Calculated properties

Compound & Space group & System & lab value & Functional & Result \\
\hline
wurtzite LiF & - & - & LiF (Fm-3m): volume 8.17 Å³/atom (diffraction) & WC & cell volume per atom 10 Å^3/atom \\
BaPbHf$_2$O$_6$ & No. 123 & (001) in-plane biaxial strain of -1.6% & - & SevenNet-0 (machine-learned potential) & cell volume per atom 14 Å^3/atom \\
HGaO2 & P213 & - & HGaO2 (α, Pnma): optical gap 5.27 eV (direct allowed transition, sol-gel dip-coated film on quartz, UV-VIS absorption) & HSE06@PBE & calculated lowest direct bandgap 4.470 eV \\
Sr$_2$FeO$_3$Cl & No. 129 & antiferromagnetic order between adjacent (100) planes & Sr2FeO3Cl (P4/nmm): ordered moment 3.93 μB (for Fe, at 4 K, by neutron diffraction, on a powder) & DFT-PBEsol & maximum site-projected spin moment 3.496 μ_B; energy difference E − E(FM start) 0.99 meV per Fe atom \\